DFT results

Task: estimate the DFT-HSE06 result for 3R beta-CuCNS (space group R3m) (-1% uniaxial strain along [11-20]).
Answer: theoretical Eg (direct) 3.790 eV
In experiments on CuCNS (rhombohedral beta-CuCNS, R3m), the smallest direct gap is 3.84 eV (film, UV-vis absorption).

Task: estimate the DFT-PBEsol result for monoclinic Ca₂In₃GaTe₈ (space group #6) (under biaxial strain of +3.6% in the (010) plane) (remark: without LO-TO splitting).
Answer: highest optical phonon frequency at Γ 202 cm⁻¹

Q: What does DFT-PBEsol give for orthorhombic Hf₂Zn₂Sn (space group #65)?
A: The aggregate compressional wave velocity VP is 4.326 km s⁻¹, the transverse wave speed cT in a polycrystalline solid is 2.439 km s⁻¹ and the θD from elastic constants is 308.3 K.

Task: estimate the SevenNet-l3i5 (machine-learned potential) result for rhombohedral KCuCl₂ (space group #166).
Answer: volume per atom 38.5 A^3/atom